CsPt2Cd in P63/mmc by GGA-PBE -> cell volume per atom 31.3 Å³ per atom
TlMgCl3 in Pnma by r²SCAN+rVV10 -> cell volume per atom 24.1 Å³ per atom
MAX-phase Ti2GaC by GGA-PBEsol -> cell volume per atom 13.3 Å³ per atom
LiPt2 in P63/mmc by GGA-PBE -> cell volume per atom 14.7 Å³ per atom; vs experimental value: LiPt2 (Fd-3m): volume = 18.29 Å³/atom (diffraction)
CuZn2ScS4 in P3m1 by r²SCAN -> cell volume per atom 18.8 Å³ per atom
Ca3NdNi4 in Pm by r²SCAN -> cell volume per atom 21.8 Å³ per atom
Rb2TeF6 in Fm-3m by r²SCAN+rVV10 -> cell volume per atom 18.5 Å³ per atom
SrHgO2 in R-3m by r²SCAN -> cell volume per atom 20.2 Å³ per atom; vs experimental value: SrHgO2 (P3221): volume = 20.14 Å³/atom (diffraction)